Computed values

Within PET-OMAD-S (machine-learned potential), 2H-CuInO2 (P63/mmc) (+3% uniaxial strain along [0001]) (remark: without LO-TO splitting) is found to have a highest-frequency Γ mode without LO–TO splitting of 658 cm-1. When unstrained CuInO2 (3-layer polytype, R-3m) is measured, the highest zone-centre phonon is 678 cm⁻¹ (powder, Raman).